As measured, LiNbO3 (R3c) has a smallest direct gap of 4.12 eV (optical absorption). Calculations on trigonal lithium niobate (started as R3c) with PBEsol yield a computed direct gap E$_{g}$,dir of 3.500 eV.
Measurements on unstrained PbBr2 (Pnma) find a band gap of 4.1 eV (8 K, two-photon excitation spectroscopy). Calculations on orthorhombic PbBr$_{2}$ (lead bromide) [Cmce] (+0.5% biaxial strain in the (001) plane) with GW (G₀W₀@PBE) yield a computed direct gap E$_{g}$,dir of 3.762 eV.
With LDA, we obtain for rhombohedral Na$_{3}$YCl$_{6}$ (sodium yttrium chloride) [R$\bar{3}$] a computed direct gap E$_{g}$,dir of 5.180 eV.
Calculations on Sr2ZrTiO6 [Pmm2] with PBE0+D3(BJ) yield a computed direct gap E$_{g}$,dir of 5.288 eV.